1. Mg₄CaBaP₄ [P2/m, #10]: GLLB-SC effective mass of electrons 0.41 m₀
2. B2 MnPd [Pm-3m]: RPBE (remark: not the ground state) calculated E_gap 0.0 eV; vs experimental value: MnPd (P4/mmm): band gap 0 eV (metallic, no gap)
3. Al₃CuNiRh [P4mm, #99]: PET-OMat-S (machine-learned potential) arithmetic mean of the Voigt and Reuss shear moduli 70.21 GPa, Young's modulus E in the Hill approximation 182.3 GPa, c11 209.5 GPa, c12 120.9 GPa, c13 124.7 GPa, c33 194.1 GPa
4. Ti₂HfN₃ [I4/mmm, #139], (100) biaxial strain, ε_∥ = +2.4%, ε_⊥ = 0: SevenNet-0 (machine-learned potential) elastic strain energy 23.01 meV atom⁻¹, ⟨σ_∥⟩ (tension positive) 14.45 GPa
5. Sn₃Sr₂Ba₂Si₅ [Cm, #8], ε_biax = -3% in the (001) plane: MACE-MPA-0 (machine-learned potential) elastic strain energy 5.789 meV atom⁻¹, ⟨σ_∥⟩ (tension positive) -1.137 GPa
6. Ge₃P₄ [Fd3̄m, #227]: DFT (PBEsol) theoretical density 4.228 g/cm3, ⟨d_NN⟩ 2.402 angstrom, unit cell dimension a 10.24 angstrom, avg. NN distance at the P site (4 neighbors) 2.448 angstrom
7. SnTiBa₂O₆ [P4/mmm, #123], ε_biax = -0.75% in the (001) plane: DFT (PBEsol) unit cell dimension a 5.673 angstrom, c 4.083 angstrom, theoretical density 6.789 g/cm3, ⟨d_NN⟩ 2.155 angstrom, shortest Ti–neighbor distance in the first coordination shell 1.950 angstrom, maximum first-shell bond length around titanium 2.041 angstrom
8. Li8SnO6 [P63cm]: DFT-LDA V/N 9 A^3/atom; vs experimental value: Li8SnO6 (R-3): volume 8.77 Å³/atom (diffraction)
9. SnVS₄ [P2/m, #10], in the VSnSe₄ lattice: DFT-LDA DOS within ~0.4 eV of E_F 0.638 states/eV per atom, maximum site-projected spin moment 0.870 μ_B
10. Heusler SnFeRu₂: DFT (PBE) magnetization M 1.0 μB per atom; vs experimental value: saturation moment per atom 0.825 μB (Heusler, 77 K, in a field of 7 kOe)
11. Mo₂BiTlO₆ [Pmm2, #25], (100) biaxial strain, ε_∥ = +3%, ε_⊥ = 0: DFT-LDA DOS within ~0.2 eV of E_F 0.309 states/eV per atom
12. GeSi3O8 [P321]: rigid-ion Morse (force field) energy relative to the ordered P3 structure 1.380 meV atom⁻¹
13. Fe₂Cs₄S₅ [Cm, #8]: DFT (PBEsol) (remark: not the ground state) maximum site-projected spin moment 2.941 μ_B
14. CdSn₃O₄, freestanding sheet, in the Sn₃ZnO₄ lattice: DFT (PBEsol) calculated lowest direct bandgap 1.462 eV
15. AuCoNbLa [Amm2, #38], in the LaZrCoAu lattice: DFT (PBEsol) calculated E_gap 0.0 eV
16. TaBiBa₂S₆ [Fm3̄m, #225]: MACE-MPA-0 (machine-learned potential) (remark: without LO-TO splitting) highest-frequency Γ mode without LO–TO splitting 399 cm-1
17. ReW₂O₉ [Cmmm, #65], [100] axis strained uniaxially by +0.75%: DFT (PBE) elastic strain energy 0.482 meV atom⁻¹, uniaxial stress σ (positive in tension) 1.654 GPa
18. AlYO₃ [R32, #155], [11̄00] axis strained uniaxially by +2.4%: DFT (PBEsol) effective mass of electrons 0.47 m₀
19. Al3P2Sb [P3m1]: DFT (PBE) V/N 24 A^3/atom
20. BP [P6₃/mmc, #194]: rSCAN calculated E_gap 0.0 eV; vs experimental value: BP (adamantine, F-43m): band gap 2.0 eV (300 K)
21. GaAgSeTe [I2₁2₁2₁, #24]: DFT (PBEsol) compression modulus 53 GPa
22. Zn₅Ni₄Pt [C2/m, #12]: DFT (PBE) V/N 13 A^3/atom
23. TiVO4 [Cmmm], +1% uniaxial strain along [001]: r2SCAN meta-GGA DOS within ~0.2 eV of E_F 0.456 states/eV per atom, spin polarisation in the vicinity of the Fermi level 100 %, maximum site-projected spin moment 1.013 μ_B
24. AlGaInN₃ [P3m1, #156], [0001] axis strained uniaxially by -1.2%: DFT (PBEsol) elastic strain energy 1.862 meV atom⁻¹, uniaxial stress σ (positive in tension) -3.898 GPa
25. Ni₃Sc [Pm3̄m, #221], in the ScPt₃ lattice: DFT (PBEsol) magnetization M 0.1 μB per atom
26. δ′-NbN [P6₃/mmc, #194]: DFT (PBEsol) E_form -1.4 eV atom⁻¹; vs experimental value: NbN (phase not stated): formation enthalpy -59 kcal/mol (298 K)
27. VPBr, sheet, +1% biaxial strain in its plane: DFT (PBE) (remark: doubtful) spin polarisation in the vicinity of the Fermi level -19.82 %
28. Pt₃Ti₂Se₁₀ [P3̄m1, #164], ε_biax = -1.2% in the (0001) plane: PBE+D3(BJ) calculated E_gap 0.0 eV
29. 2H-GaSb: DFT (PBE) (remark: doubtful) c44 23.22 GPa, Poisson's ratio (Voigt–Reuss–Hill average) 0.252, Vickers hardness (empirical model) 4.059 GPa, v_L (polycrystal) 3.909 km s⁻¹, v_t (polycrystal) 2.252 km s⁻¹, elastic-constant Debye temperature T_D 239.6 K; vs experimental value: GaSb (F-43m): Poisson's ratio 0.248 (isotropic average of measured elastic constants), longitudinal speed of sound 4.3 km/s, transverse speed of sound 2.52 km/s; GaSb (zincblende, F-43m): Knoop hardness 448 kgf/mm² (300 K), Debye temperature 266 K (300 K)
30. GeSiO₄ [P2₁/c, #14], [001] axis strained uniaxially by +1.5%: HSE06@PBE calculated lowest direct bandgap 4.894 eV
31. WHfCN [P4/mmm], on the lattice of TiHfCN: revPBE DOS within ~0.2 eV of E_F 0.486 states/eV per atom, average Fermi velocity 6.497 10⁵ m/s
32. MgZn5STe5 [P3m1], on the lattice of CdZn5STe5: PET-MAD-S 1.6 (machine-learned potential) compression modulus 45 GPa